stannite-type copper manganese tin sulfide ((110) in-plane biaxial strain of +1.5%, no out-of-plane cell relaxation) was studied in HSE, where its magnetization M equals 0.6 μB/atom. Experiment gives unstrained Cu2MnSnS4 (I-42m) a saturation moment per atom of 0.5875 μB (in a saturating field, 1.4 K, vibrating-sample magnetometry).
Within GGA-PBEsol, Sc3Sb2S (P-3m1, trigonal) is found to have an elastic constant C33 of 127.8 GPa, an elastic constant C44 of 68.10 GPa, a Drude plasma energy ħω_p averaged over directions of 3.295 eV, a Drude ħω_p (ab-plane component) of 3.714 eV, an ωp ∥ c of 2.230 eV and a (ρλ)_avg over directions of 23.49 10⁻¹⁶ Ω m².
Y2O2Te (I4/mmm) (+0.8% biaxial strain in the (110) plane) was studied in GGA-PBEsol, where its strain energy Es equals 1.184 meV per atom and its mean in-plane stress (negative in compression) equals 1.379 GPa.
Within HSE, In2B2P3Sb (R3m) (remark: doubtful: it includes the strain energy of another functional's geometry) is found to have an E_f of 0.1 eV/atom.
Cs3BrI2 (P-3m1, trigonal) was studied in HSE, where its crystal density equals 3.610 g/cc, its average nearest-neighbor distance equals 3.804 Å, its cell parameter a equals 5.409 Å, its c equals 13.30 Å and its Cs-site bond length averaged over the 6 nearest neighbours equals 3.831 Å.
Within r2SCAN+rVV10, Ga3AlPAs3 (R3m, rhombohedral) ((11-20) biaxial strain, ε = -2.4%) is found to have a strain energy Es of 13.91 meV per atom and a mean in-plane stress (negative in compression) of -4.321 GPa.
MgTiCu4 (F-43m, cubic) was studied in PET-MAD-S 1.6 (machine-learned potential), where its lowest optical phonon frequency at Γ (imaginary shown as negative) equals 103.6 cm-1.
Within PBEsol+DMFT, MnFe2Ga3 (Cmmm, orthorhombic) is found to have a largest persistent d-electron local moment in the paramagnet of 2.701 μB and a max. d-shell μ_inst of 3.075 μB.
Within HSE, Ti2BC (Amm2, orthorhombic) (remark: doubtful: the cell and its end members may not have kept one structure) is found to have an energy of mixing ΔE_mix (reference states: TiB and TiC, both in space group Cmcm) of 161.2 meV per atom.
Within HSE, TaNb5Co2 (I4/mmm, tetragonal) is found to have a DOS near EF (about ±0.2 eV) of 0.771 states/eV per atom.
Mg2SeTe (I-42d, tetragonal) was studied in DFT-LDA, where its theoretical direct band gap equals 2.284 eV.
Within r²SCAN, Cd2ZnSe3 (I-4m2, tetragonal) (P = 6 GPa) is found to have a mean κ_lat (T = 300 K) of 2.126 W/(m K), an in-plane (⊥ c) lattice thermal conductivity at 300 K of 2.493 W/(m K) and a direction-averaged lattice contribution to the thermal conductivity at 300 K with every element isotopically pure of 2.146 W/(m K). When Cd2ZnSe3 (alloy, P63mc) at ambient pressure is measured, the thermal conductivity is 2.449 W/(m K) (295 K, photopyroelectric diffusivity and effusivity).
AuBiOSe (Cmme, orthorhombic) was studied in OFR2, where its V/N equals 19 Å³/atom.
Within HISS, CaLa2Hg3 (P4/mmm) is found to have a theoretical bandgap energy of 0.0 eV.
TaWTi2C4 (R3m, rhombohedral) was studied in GGA-PBEsol (remark: without LO-TO splitting), where its highest optical phonon frequency at Γ equals 712 cm-1.
Mg2LaZn2 (I4/mmm) (-1% biaxial strain in the (110) plane) was studied in GGA-PBEsol, where its V/N equals 22 Å³/atom.